NaCl-type GaTe by revTPSS → volume 24.6 Å³/atom; vs expt.: GaTe (C2/m): volume = 29.94 Å³/atom (diffraction)
monoclinic BaIn2Se2Te2 (C2) by DFT-r2SCAN (remark: doubtful) → hole mass (harmonic mean over directions) 0.882 m_e